Within DFT (r2SCAN), NZnZr2 in No. 194 is found to have a mean atomic volume of 16 Å³/atom.
Within HSE06+D3, AsRb2Se2 in No. 12 is found to have a mean atomic volume of 33 Å³/atom.
BaPd in No. 63 was studied in DFT (r2SCAN), where its mean atomic volume equals 31 Å³/atom.
CuP2S6Y in No. 4 was studied in DFT (r2SCAN), where its mean atomic volume equals 23 Å³/atom.
Nb3Re2N6 in P-6m2 was studied in DFT (r2SCAN), where its mean atomic volume equals 10 Å³/atom.
As5BBe2Si2 in No. 122 was studied in r2SCAN+rVV10, where its mean atomic volume equals 18 Å³/atom.
Within DFT (r2SCAN), VPt4Ag3 in R-3m is found to have a mean atomic volume of 16 Å³/atom.
Within DFT (r2SCAN), AsHfNSr in No. 129 is found to have a mean atomic volume of 22 Å³/atom.
AlN4PTi in No. 146 was studied in hybrid DFT (HSE06), where its mean atomic volume equals 12 Å³/atom.
B8Hf3Hg2NPbSc3 in No. 156 was studied in DFT (r2SCAN), where its mean atomic volume equals 13 Å³/atom.
Bi17CaMg18Na17Rh in No. 25 was studied in r2SCAN+rVV10, where its mean atomic volume equals 28 Å³/atom.
As2LuNi4 in No. 136 was studied in DFT (r2SCAN), where its mean atomic volume equals 14 Å³/atom.
AgCa2N in No. 63 was studied in DFT (r2SCAN), where its mean atomic volume equals 20 Å³/atom.
Within optB86b-vdW, gallium oxychloride in No. 29 is found to have a mean atomic volume of 20 Å³/atom.
HgBe2Te3 in Cc was studied in r2SCAN+rVV10, where its mean atomic volume equals 26 Å³/atom.
SrHfO3 in Pnma was studied in hybrid DFT (HSE06), where its mean atomic volume equals 14 Å³/atom.
As measured, OsO2 (P42/mnm) has a volume of 10.75 Å³/atom (diffraction). Within DFT (r2SCAN), pyrite-type osmium dioxide is found to have a mean atomic volume of 10 Å³/atom.
O20P3V5 in No. 81 was studied in hybrid DFT (HSE06), where its mean atomic volume equals 13 Å³/atom.
Ba2Ca2Cl4FH7Sr2 in No. 49 was studied in DFT (r2SCAN), where its mean atomic volume equals 19 Å³/atom.
Within DFT (r2SCAN), Ba2FO3Y in No. 113 (no spin) is found to have a mean atomic volume of 19 Å³/atom.
Ga2Ni6O7 in No. 225 was studied in DFT (r2SCAN), where its mean atomic volume equals 10 Å³/atom.
Within DFT (r2SCAN), NSnZr3 in No. 63 is found to have a mean atomic volume of 18 Å³/atom.
CsLa3Ir3Si10 in Cmcm was studied in DFT (r2SCAN), where its mean atomic volume equals 22 Å³/atom.
In experiments on Bi2Mo3O12 (P21/c), the volume is 13.99 Å³/atom (diffraction). Within DFT (r2SCAN), dibismuth trimolybdenum dodecaoxide in No. 60 is found to have a mean atomic volume of 22 Å³/atom.